{"formula": "Al2ZnO4 spinel", "case": "+3% (001) biaxial strain", "experiment": "unstrained Al2ZnO4 (Fd-3m): volume 9.46 Å³/atom (diffraction)", "xc": "PBE", "V/N [A^3/atom]": 10.0}
{"formula": "PdCo", "sg": "No. 221", "xc": "PBEsol", "V/N [A^3/atom]": 12.9}
{"formula": "HgAg2Ni", "sg": "No. 12", "case": "+0.8% (100) biaxial strain", "xc": "PBE", "V/N [A^3/atom]": 17.1}
{"formula": "ordered HfGa0.5Al0.5", "sg": "No. 65", "case": "+1% (010) biaxial strain", "xc": "LDA", "V/N [A^3/atom]": 17.7}
{"formula": "Al2InBP4", "sg": "No. 156", "case": "under uniaxial strain of +0.75% in the [0001] direction", "xc": "GFN1-xTB (tight binding)", "V/N [A^3/atom]": 20.3}
{"formula": "ordered KTa0.5Nb0.5O3", "sg": "No. 6", "case": "under uniaxial strain of +1.5% in the [001] direction", "xc": "PBEsol", "V/N [A^3/atom]": 12.8}
{"formula": "PtZrSe4", "sg": "No. 10", "xc": "PBE+D3(BJ)", "V/N [A^3/atom]": 22.2}
{"formula": "Sc2GaAlO6", "sg": "R3", "xc": "RPBE", "V/N [A^3/atom]": 10.9}
{"formula": "beta-GaAlO3", "sg": "No. 12", "xc": "MACE-MPA-0+D3(BJ) (machine-learned potential)", "V/N [A^3/atom]": 10.0}
{"formula": "ordered Sc0.2In0.4Al0.4N", "sg": "No. 160", "xc": "PBEsol", "V/N [A^3/atom]": 13.2}
{"formula": "L12 Pt3Mn", "sg": "No. 221", "experiment": "volume 14.83 Å³/atom (diffraction)", "xc": "r2SCAN+rVV10", "V/N [A^3/atom]": 14.9}
{"formula": "AuTe2I", "sg": "No. 51", "case": "under uniaxial strain of -2.4% in the [010] direction", "experiment": "unstrained AuTe2I (Pmma): volume 30.24 Å³/atom (diffraction)", "xc": "r2SCAN", "V/N [A^3/atom]": 31.7}
{"formula": "MnZr3", "sg": "No. 123", "xc": "PBE", "V/N [A^3/atom]": 19.6}
{"formula": "MoRu3", "sg": "Imm2", "case": "+1.5% uniaxial strain along [001]", "xc": "PET-OMat-S (machine-learned potential)", "V/N [A^3/atom]": 14.3}
{"formula": "PtSn3S6Se2", "sg": "No. 8", "case": "at 3 GPa", "xc": "r2SCAN+D3(BJ)", "V/N [A^3/atom]": 21.0}
{"formula": "Ga2SiTe", "sg": "No. 156", "case": "+2% (0001) biaxial strain", "xc": "LDA", "V/N [A^3/atom]": 26.0}
{"formula": "HfSiO4", "sg": "No. 65", "case": "-1.2% (100) biaxial strain", "experiment": "unstrained HfSiO4 (I41/amd): volume 10.73 Å³/atom (diffraction)", "xc": "PBE", "V/N [A^3/atom]": 10.2}
{"formula": "orthorhombic NiGe", "sg": "Pnma", "experiment": "volume 13.40 Å³/atom (diffraction)", "xc": "PBE", "V/N [A^3/atom]": 13.7}
{"formula": "Ga2BP3", "sg": "No. 44", "case": "+3% (001) biaxial strain", "xc": "MACE-MPA-0 (machine-learned potential)", "V/N [A^3/atom]": 18.0}
{"formula": "ZrNbCN", "sg": "P4/mmm", "case": "+2.4% biaxial strain in the (001) plane", "xc": "PBEsol", "V/N [A^3/atom]": 11.9}
{"formula": "NbAgN2", "sg": "No. 166", "xc": "r2SCAN", "V/N [A^3/atom]": 12.6}
{"formula": "InGaSe2", "sg": "R3m", "case": "+3% biaxial strain in the (0001) plane", "xc": "PBEsol+D3", "V/N [A^3/atom]": 26.4}
{"formula": "SnInNi2", "sg": "No. 99", "case": "at 4 GPa", "xc": "PET-OMat-S (machine-learned potential)", "V/N [A^3/atom]": 16.2}
{"formula": "Ag5La", "sg": "No. 191", "xc": "AM05", "V/N [A^3/atom]": 20.8}